First-principles data

Q: What does HISS give for Ag3Al5 intermetallic in No. 8?
A: The V/N is 16.5 Å^3/atom.

Task: estimate the GAM result for NbW4Mo5 intermetallic in No. 123.
Answer: V/N 16.0 Å^3/atom

Q: What does DFT-r2SCAN give for Pd5In2 in Cccm?
A: The V/N is 16.7 Å^3/atom.

Q: What does r2SCAN+D3(BJ)+SOC give for rubidium scandium sulfide (RbScS2) in No. 194?
A: The V/N is 23.8 Å^3/atom.
Measurements on RbScS2 (R-3m) find a volume of 23.98 Å³/atom (293 K, diffraction).